Calculated properties

Q: What does PBEsol give for tungsten aluminum selenide (W4AlSe8) (F-43m)?
A: The electronic density of states near the Fermi level (within about 0.4 eV) is 0.557 states/eV per atom.

Q: What does vdW-DF3-opt1 give for Au4GeBi2 (P21/m)?
A: The electronic density of states near the Fermi level (within about 0.4 eV) is 0.404 states/eV per atom.

Task: estimate the MVS result for intermetallic V3W3Mo (P-1).
Answer: electronic density of states near the Fermi level (within about 0.4 eV) 0.725 states/eV per atom

Q: What does r2SCAN give for N substituting for O (N_O) (next to 2 Ti) in strontium niobium titanium oxide (Sr3NbTi2O9) (P-3m1) (1 in 27)?
A: The electronic density of states near the Fermi level (within about 0.4 eV) is 0.173 states/eV per atom.

Task: estimate the OFR2 result for intermetallic TiMoNi2Al4 (Pmm2).
Answer: electronic density of states near the Fermi level (within about 0.4 eV) 0.654 states/eV per atom

Task: estimate the GAM result for Zn substituting for Ga (Zn_Ga) in intermetallic Zr6AuGa (Pm-3) (1 in 4).
Answer: electronic density of states near the Fermi level (within about 0.4 eV) 1.025 states/eV per atom

Q: What does PBEsol give for C substituting for N (C_N) (site 7 of 8) in zirconium tantalum niobium nitride (ZrTa4Nb3N8) (P3m1) (4.17% C)?
A: The electronic density of states near the Fermi level (within about 0.4 eV) is 0.275 states/eV per atom.

Q: What does N12 give for I substituting for Se (I_Se) (next to 1 Ca and 3 Mo) in Chevrel phase CaMo6Se8 (1 in 16)?
A: The electronic density of states near the Fermi level (within about 0.4 eV) is 0.398 states/eV per atom.

Q: What does HSE06 give for BaYCuNiO5 (P4mm)?
A: The electronic density of states near the Fermi level (within about 0.4 eV) is 0.302 states/eV per atom.

Q: What does HSE12s give for hexagonal MnCoGe (remark: doubtful: the cells may be in different spin or electronic states, so their differences needn't come from the stated change)?
A: The electronic density of states near the Fermi level (within about 0.4 eV) is 0.366 states/eV per atom, the spin polarization near the Fermi level is -30.00 % and the largest on-site spin moment is 4.048 μ_B.
Measurements on it find an ordered moment of 2.4 μB (hexagonal Ni2In-type, for Mn, NMR).

Q: What does MS-B86bl give for Ta substituting for Hf (13-fold site) in Hf3Te2 (I4/mmm) (1 in 15)?
A: The electronic density of states near the Fermi level (within about 0.4 eV) is 0.552 states/eV per atom.

Q: What does PBEsol give for intermetallic NbW2Al (Immm)?
A: The electronic density of states near the Fermi level (within about 0.4 eV) is 0.879 states/eV per atom, the polycrystalline shear modulus in the Voigt-Reuss-Hill approximation is 55.70 GPa, the VRH-averaged elastic modulus E is 154.4 GPa, the ν_H is 0.386, the aggregate compressional wave velocity V_P is 4.829 km/s and the speed of sound (shear waves, polycrystal) is 2.084 km/s.

Q: What does rev-vdW-DF2 give for TiSn2S2SeTe3 (P1)?
A: The electronic density of states near the Fermi level (within about 0.4 eV) is 0.480 states/eV per atom and the enthalpy of mixing ΔH_mix from the R3 end members Ti3S2SeTe3 and Sn3S2SeTe3 is 12.71 meV/atom.

Task: estimate the HSEsol result for intermetallic NbAu2 (P6/mmm).
Answer: electronic density of states near the Fermi level (within about 0.4 eV) 0.233 states/eV per atom

Task: estimate the r²SCAN-L result for CrZrCN (R3m) (remark: not the ground state).
Answer: electronic density of states near the Fermi level (within about 0.4 eV) 0.349 states/eV per atom, spin polarization near the Fermi level 59.33 % and largest on-site spin moment 2.601 μ_B

Task: estimate the PBEsol result for Ge substituting for In (next to 8 Ag and 4 In) in Ag5In3 (Cmmm) (1 in 12).
Answer: electronic density of states near the Fermi level (within about 0.4 eV) 0.303 states/eV per atom